At the DFT-PBEsol level, Ba2HfZrO6 (P4/mmm) shows a calculated band gap of 3.23 eV.
At the MACE-MPA-0 (machine-learned potential) level, ScNi6C2Te2 (Pm) (-1.2% equibiaxial strain in (100)) shows an energy relative to the unstrained cell of 0.907 meV/atom and a mean in-plane stress, positive in tension of -0.691 GPa.
According to PBEsol+D3(BJ), Ga5Al3P4As4 (R3m) (remark: doubtful: it includes the strain energy of another functional's geometry) has a formation energy of -0.36 eV per atom.
At the DFT (r2SCAN) level, KScZr2O6 (P4/mmm) shows a formation energy of -3.12 eV per atom.
At the SevenNet-0 (machine-learned potential) level, GaAlNAs (P3m1) (+2% biaxial strain in the (0001) plane, other dimensions held) (remark: without LO-TO splitting) shows a highest zone-center phonon of 587 cm⁻¹.
According to PBE+D3, B1 MgTe (rock-salt (B1) input geometry) has a bulk modulus of 50 GPa.
According to vdW-DF-C09, VMoO5 (Amm2) has a density of states within about 0.2 eV of the Fermi level of 0.399 states/eV per atom, a spin polarisation near the Fermi level of 56.35 % and a largest spin moment on one atom of 0.369 μB. As measured, VMoO5 (P4/n) has an ordered moment of 0.41 μB (for V, 2 K, neutron powder diffraction).
At the DFT-PBE level, MnCoZn12 (Cmmm) shows a volume of 15.1 Å³ per atom.
At the DFT-PBEsol level, Cu2InGaO4 (P-3m1) (-1.2% equibiaxial strain in (0001)) shows an energy relative to the unstrained cell of 2.749 meV/atom and a mean in-plane stress, positive in tension of -2.712 GPa.
According to HSE06@PBE, ordered In1.5Ga0.5O3 (R3) (+1% equibiaxial strain in (0001)) has a calculated band gap of 2.79 eV.
At the DFT (r2SCAN) level, Zr5Te2Se2 (C2/m) (+2% equibiaxial strain in (100)) shows a calculated band gap of 0.00 eV.
At the SevenNet-0+D3(BJ) (machine-learned potential) level, ScNbAs2 (P-6m2) (at 5 GPa) shows a volume of 17.8 Å³ per atom.
According to LAK, Pb6SeTe5 (P-3m1) (+2% uniaxial strain along [11-20], other dimensions held) (remark: doubtful) has a hole mass (harmonic mean over directions) of 0.142 m_e.
At the PET-OMAD-S (machine-learned potential) level, NbAg (R-3m) shows an energy relative to the Pmma structure of -44.28 meV/atom.
According to DFT-PBE, GaSbO4 (P3121) has a formation energy of -1.36 eV per atom.
According to DFT-PBE, CaMgV2P4 (P4/mmm) has a bulk modulus of 79 GPa.